Computed values

Compound & Symmetry & lab value & Method & Remark & Result \\
\hline
rhombohedral MgSb2F12 & #148 & - & HSE06 & - & computed direct band gap 7.05 eV; computed energy gap including spin-orbit interaction 7.04 eV \\
tetragonal CsTcO4 & - & - & HSE06 & - & computed direct band gap 5.10 eV \\
orthorhombic Cs4CdZnO4 & #18 & - & HSE06 & - & computed direct band gap 3.23 eV \\
tetragonal TlI & #139 & TlI (Cmcm): band gap = 2.8 eV & HSE06 & - & computed direct band gap 3.21 eV \\
tetragonal Sr2ZnGe2OSe6 & #113 & - & r²SCAN & - & computed direct band gap 1.97 eV \\
orthorhombic Li2MgGeSe4 & #31 & - & HSE06 & - & computed direct band gap 2.88 eV \\
Ba3Sc2O5S & P4/mmm & - & r²SCAN & - & computed direct band gap 3.33 eV \\
rhombohedral DyBi3O6 & #148 & - & HSE06 & 4f levels left out & computed direct band gap 3.61 eV \\
K2CdI2F2 & I4/mmm & - & HSE06 & - & computed direct band gap 3.74 eV \\
hexagonal ordered Cs0.5K0.5S & #194 & - & HSE06 & - & computed direct band gap 2.48 eV \\
rhombohedral HoOF & - & - & HSE06 & 4f levels left out & computed direct band gap 6.80 eV \\
rhombohedral RbScO2 & #166 & - & HSE06 & - & computed direct band gap 5.32 eV \\
cubic Cs2NaTlF6 & #225 & - & HSE06 & - & computed direct band gap 5.52 eV \\
rhombohedral DyPaO4 & #166 & - & r²SCAN & 4f levels left out & computed direct band gap 3.63 eV \\
GaSbO4 & Cmmm & - & HSE06 & - & computed direct band gap 2.68 eV \\
LaTaON2 & Fmmm & LaTaON2 (alloy, Imma): band gap = 2.0 eV (optical measurement) & HSE06 & - & computed direct band gap 1.69 eV \\
tetragonal Rb2CaH4 & #139 & - & HSE06 & - & computed direct band gap 4.42 eV \\
Zn2ZrON2 & R3m & - & HSE06+D3 & - & computed direct band gap 2.87 eV; calculated density 6.20 g cm⁻³ \\
NeArAs4O6 & Cm & - & HSE06 & - & computed direct band gap 5.64 eV \\
CsIn(SeO3)2 & R-3m & - & HSE06 & - & computed direct band gap 5.32 eV \\
Na2Cd3Cl8 & R-3m & - & HSE06 & - & computed direct band gap 5.09 eV \\
monoclinic In(OH)3 & #9 & In(OH)3 (Im-3): band gap = 5.15 eV & r²SCAN & - & computed direct band gap 3.59 eV \\
rhombohedral ordered Sr0.5Ca0.5O & #166 & - & HSE06 & - & computed direct band gap 5.19 eV \\
monoclinic CsLuO2 & #11 & - & r2SCAN+rVV10 & - & computed direct band gap 2.32 eV \\
rhombohedral YI3 & #148 & - & HSE06 & - & computed direct band gap 3.99 eV \\
tetragonal Li2BaCaH6 & #121 & - & HSE06 & - & computed direct band gap 2.99 eV \\
spinel Sn2GeN4 & - & - & HSE06 & - & computed direct band gap 2.02 eV \\
trigonal PtZrS4 & #164 & - & HSE06 & - & computed direct band gap 1.90 eV \\
monoclinic LiNi3O6 & #12 & - & r2SCAN+U & - & computed direct band gap 0.95 eV \\
Cs2ZnO2 & P21/c & - & HSE06 & - & computed direct band gap 3.36 eV \\
cubic Cs2LiYF6 & #225 & - & HSE06 & - & computed direct band gap 9.65 eV \\
monoclinic Na2PdF4 & #14 & - & HSE06 & - & computed direct band gap 3.54 eV \\